- WNi₂Si₃ in No. 26, -0.75% biaxial strain in the (100) plane: PET-OMAD-S (machine-learned potential) energy relative to the unstrained structure 1.045 meV per atom, mean biaxial stress (tension positive) -1.703 GPa
- PbC₂O₄ in No. 15, +1.6% biaxial strain in the (010) plane, other dimensions held: r2SCAN+rVV10 (remark: doubtful) electron effective mass m* 3.28 mₑ
- Sc₂TiO in No. 194: OFR2 mean atomic volume 15.7 A^3/atom
- Pb₃SeTe₂ in No. 71: GW (G0W0 from r2SCAN) computed VBM–CBM gap 1.00 eV
- In₂Si₂O₇ in No. 227, -1% biaxial strain in the (001) plane: revM06 computed VBM–CBM gap 6.01 eV
- Zr₄Mo₂C₃ in No. 156: GGA-PBEsol formation enthalpy -0.46 eV/atom
- Hg₄Zn₂S₃Te₃ in No. 156: AM05 computed VBM–CBM gap 0.00 eV
- thortveitite-type Mg₂As₂O₇, +2% uniaxial strain along [010]: r²SCAN mean atomic volume 11.9 A^3/atom; vs measured: unstrained Mg2As2O7 (C2/m): volume 11.77 Å³/atom (diffraction)
- Sc₂InS in No. 166: GGA-PBEsol Debye temperature derived from elastic moduli 371.4 K
- MgCdC2O6 in R-3, on the lattice of MgFeC2O6: HSE computed VBM–CBM gap 6.21 eV
- CsInBiH in No. 156, +1% biaxial strain in the (0001) plane: HSE (remark: doubtful) computed lowest direct bandgap 0.430 eV
- UBi₂O₆ in No. 164, +1.5% biaxial strain in the (0001) plane, other dimensions held: TASK computed VBM–CBM gap 1.86 eV
- TiCo₅Pt₄ in No. 123: TM magnetic moment 0.94 μB per atom
- Ni4AuIn in C2/m: SCAN electronic DOS in a window of about ±0.2 eV centered on the Fermi energy 1.229 states/eV per atom
- MnNiSe₂O₈ in No. 164: GGA-PBEsol (remark: not the ground state) lowest q = 0 optical phonon frequency ν_opt (minus sign if imaginary) 61.10 cm⁻¹
- TiCo₈ in No. 139, -1.6% uniaxial strain along [001]: GGA-PBEsol average transverse strain 0.627 %
- Mg₂FeO₄ in No. 65, spins parallel: r²SCAN mean atomic volume 10.1 A^3/atom
- RbCdCl₂Br in No. 123, on the lattice of CsCdCl2Br: GGA-PBEsol K_0 30 GPa
- Pb₂SiS₄ in No. 11: HSE computed VBM–CBM gap 2.59 eV
- NaSnF₂Br in No. 11: GGA-PBEsol formation enthalpy -2.06 eV/atom
- Zr₄FeNiAs₂ in No. 6: HSE formation enthalpy -0.72 eV/atom
- CdI2-type SiS2 in P-3m1, +4.5% shear strain between [0001] and [1-100]: LDA computed VBM–CBM gap 1.14 eV
- COS in No. 160, at 1.5 GPa: HSE06+D3 (remark: without LO-TO splitting) highest-frequency Γ mode without LO–TO splitting 2097 cm⁻¹; vs measured: COS (R3m): highest zone-centre phonon 2004 cm⁻¹ (film, 65 K, infrared transmission at normal incidence)
- SnSbAs₂ in No. 160: HISS electronic DOS in a window of about ±0.2 eV centered on the Fermi energy 0.471 states/eV per atom, Fermi velocity averaged over the Fermi surface 6.722 10⁵ m/s
- Zr₈W in No. 139, -0.5% biaxial strain in the (001) plane: GGA-PBEsol electronic DOS in a window of about ±0.2 eV centered on the Fermi energy 1.540 states/eV per atom, energy relative to the unstrained structure 0.370 meV per atom, mean biaxial stress (tension positive) -0.517 GPa
- AlN in F-43m, +1.5% shear strain between [110] and [001]: DD-RSH-CAM computed lowest direct bandgap 6.240 eV; vs measured: AlN (F-43m): smallest direct gap 5.93 eV (film, spectroscopic ellipsometry)
- Nb7Cr in I4/mmm: MACE-MPA-0 (machine-learned potential) (remark: without LO-TO splitting) highest-frequency Γ mode without LO–TO splitting 223 cm⁻¹
- Cu3N in Pm-3m: M06 computed lowest direct bandgap 2.593 eV; vs measured: Cu3N (Pm-3m): smallest direct gap 1.9 eV (direct Tauc gap, N-rich film sputtered in N2+Ar at 5.0 Pa, surface oxidised, transmission)
- AsSeBr in No. 186: rev-vdW-DF2 hole effective mass (harmonic mean over directions) 0.725 mₑ, G_Hill 16.15 GPa, Young's modulus (Voigt–Reuss–Hill average) 40.74 GPa, second-order elastic constant C11 75.05 GPa, second-order elastic constant C12 25.93 GPa
- TeAsCl in No. 156: PET-MAD-S 1.6+D3(BJ) (machine-learned potential) second-order elastic constant C44 15.88 GPa, Poisson's ratio (Voigt–Reuss–Hill average) 0.237
- VCrGaC in P3m1, P3m1 order with 33% unlike pairs: GGA-PBEsol formation enthalpy -0.40 eV/atom
- K3Na2AuO2Te in P-4m2: HSE computed VBM–CBM gap 2.65 eV